Calculations on Y11Ag4In9 in Cmmm with r2SCAN yield an E<sub>f</sub> of -0.55 eV per atom. With r2SCAN, we obtain for Cu<sub>2</sub>HgSiTe<sub>3</sub>S(001) surface in Cm a surface energy per unit area of 0.30 J/m^2. Calculations on ordered CuGa<sub>0.5</sub>Al<sub>0.5</sub>S<sub>2</sub> in I-4 with AMSET without the carriers' screening of phonons (r2SCAN's bands fitted to HSE06's, with spin-orbit coupling) yield a ratio of POP to total scattering rate for holes in the pristine crystal at T = 600 K of 97 %, a thermoelectric power factor (PF) anisotropy ratio, best/worst axis, with hole doping optimized for the best axis (AMSET, T = 600 K) of 1.1, a p-type PF_max (AMSET, best axis, 600 K) of 20.4 μW/(cm K²), an AMSET electrical conductivity at 600 K for a hole concentration of 10¹⁹ cm⁻³ of 15 S/cm and a hole mobility at p = 10¹⁹ cm⁻³ and 600 K (AMSET) of 9 cm²/(V s). With HSE06, we obtain for the calcium tungsten oxide Ca<sub>3</sub>WO<sub>6</sub> in R-3 a calculated E<sub>g</sub>^dir of 4.91 eV and a calculated fundamental gap including spin–orbit effects of 4.84 eV. Measurements on Ca3WO6 (P21/c) find a band gap of 3.6 eV (powder, diffuse reflectance). With r2SCAN+rVV10, we obtain for the (101) surface of Rb2Cd5As4 in Cmcm (remark: perhaps lowered by a distortion) a surface energy per unit area of 0.60 J/m^2. With r2SCAN, we obtain for Mn2Co in Cmcm an atomic volume of 12.5 Å^3/atom. Calculations on rutile TiO2 in P42/mnm with HSE06 yield a calculated E<sub>g</sub>^dir of 3.39 eV. In the lab, it shows a smallest direct gap of 3.2 eV (rutile). Calculations on alpha-FeSO<sub>4</sub> with Boltzmann equation in the hybrid HSE06 yield a HSE06 coherence fraction κ<sub>C</sub>/(κ<sub>P</sub> + κ<sub>C</sub>) at room temperature of 7.30 % and a mean relative phonon linewidth at room temperature (HSE06) of 2.7 %. With PBEsol, we obtain for B20 CoSi in P213 a mean linear thermal expansion coefficient at room temperature (full QHA, PBEsol) of 9.1 10⁻⁶/K and a proportion of the positive thermal expansion contribution cancelled by negative-Grüneisen phonons at room temperature in PBEsol of 0.00 %. When it is measured, the linear thermal expansion coefficient is 9.8 10⁻⁶/K (300 K, dilatometry). With r2SCAN+U, we obtain for the calcium iron oxide Ca<sub>4</sub>Fe<sub>9</sub>O<sub>17</sub> in P1 a D<sub>calc</sub> of 4.36 g/cc and an energy relative to the most stable decomposition products of 13 meV atom⁻¹. With derived from HSE06, and from the Bethe-Salpeter equation (on r2SCAN's bands, from G0W0's gap), with any spin-orbit correction, we obtain for ZnSb2O4 in P42/mbc a first bright exciton energy with spin-orbit correction of 4.02 eV. With HSE06, we obtain for pyrite-type ZnSe<sub>2</sub> a calculated E<sub>g</sub>^dir of 2.00 eV.